Calculated properties

Task: estimate the optB88-vdW result for Ba2CoB2O6 in R-3m, No. 166 (+1.2% biaxial strain in the (0001) plane) (remark: doubtful: the average over energy may be far from the value at the Fermi level itself, and can even change the other way).
Answer: electronic density of states near the Fermi level (within about 0.4 eV) 0.336 states/eV per atom

Experiment gives C10H18Br2N4S2Sn (P-1) at ambient pressure a volume of 11.75 Å³/atom (293 K, diffraction).
Q: What does rVV10 give for C10H18Br2N4S2Sn in P-1, No. 2 (at 3 GPa)?
A: The average volume per atom is 10 Å³ per atom.

As measured, YC (Fm-3m) has a = 5.11 Å (NaCl type).
Task: estimate the r²SCAN result for rock-salt yttrium monocarbide.
Answer: crystallographic density D_x 5.093 g cm⁻³, average nearest-neighbor distance ⟨d_NN⟩ 2.543 Å, a 5.087 Å and shortest interatomic distance involving Y 2.543 Å

Task: estimate the r²SCAN+D3(BJ) result for p-chloranil (C6Cl4O2) (at 3 GPa) (remark: doubtful).
Answer: average electron effective mass 2.53 m₀

Task: estimate the GGA-PBEsol result for monoclinic Cu2SiS3 (+1.8% shear strain between [100] and [010]).
Answer: hole effective mass m_h* harmonically averaged over directions 0.530 m₀, E_strain 0.737 meV atom⁻¹ and σ_shear 0.768 GPa

Q: What does rVV10 give for CH3N3O2S in P-1, No. 2?
A: The average electron effective mass is 4.61 m₀.

Task: estimate the r²SCAN result for cadmium diarsenide (CdAs2) in I4122, No. 98.
Answer: strong-absorption onset (α = 10 μm⁻¹) 1.854 eV, reflectance R at λ = 589 nm 43.52 %, index of refraction at 589 nm 4.711, extinction coefficient k at 589 nm 0.863, index of refraction at 193 nm 1.254 and extinction coefficient k at 193 nm 2.249

Task: estimate the PBEsol+SOC result for AgMnSi in P4/nmm.
Answer: magnetic moment 0.7 μB per atom

Q: What does HSE give for Cs2Hg2Se3 in C2/m, No. 12?
A: The crystallographic density D_x is 5.882 g cm⁻³, the average nearest-neighbor distance ⟨d_NN⟩ is 2.894 Å, the a is 15.27 Å, the lattice constant b is 4.498 Å, the c-axis length is 9.188 Å and the cell angle beta (conventional cell) is 126.0 °.

Task: estimate the PET-OMat-S (machine-learned potential) result for ordered W0.25Mo0.75 in P2/m, No. 10 (-0.75% uniaxial strain along [001]).
Answer: E_strain 0.885 meV atom⁻¹ and uniaxial stress (tension positive) -2.415 GPa

Task: estimate the EAM (force field) result for Au7Pt2 in P-31m, No. 162.
Answer: Voigt–Reuss–Hill shear modulus 28.05 GPa, VRH Young's modulus 79.71 GPa, elastic stiffness constant C11 224.1 GPa, elastic stiffness constant C12 154.3 GPa, elastic stiffness constant C13 137.0 GPa and elastic stiffness constant C33 207.9 GPa

Task: estimate the SevenNet-l3i5+D3(BJ) (machine-learned potential) result for C24F16N2 in P21/c, No. 14.
Answer: Voigt–Reuss–Hill shear modulus 3.22 GPa, VRH Young's modulus 8.79 GPa and Poisson's ratio (Voigt–Reuss–Hill average) 0.365

Task: estimate the GGA-PBEsol result for KHg4Bi3 in P4/mmm.
Answer: average volume per atom 31 Å³ per atom

Task: estimate the mBJ result for WAlO4 in C2/m, No. 12.
Answer: median energy of optical transitions 6.754 eV

Q: What does PET-OMat-S (machine-learned potential) give for UPd2Al3 in P6/mmm, No. 191 (remark: not the ground state)?
A: The Voigt–Reuss–Hill shear modulus is 61.82 GPa, the VRH Young's modulus is 157.9 GPa, the elastic stiffness constant C11 is 183.9 GPa, the elastic stiffness constant C12 is 75.93 GPa, the elastic stiffness constant C13 is 78.65 GPa and the elastic stiffness constant C33 is 233.3 GPa.

Q: What does GGA-PBEsol give for Ru3Co2 in I4/mmm, No. 139 (+2.4% uniaxial strain along [001])?
A: The E_strain is 5.879 meV atom⁻¹ and the uniaxial stress (tension positive) is 6.792 GPa.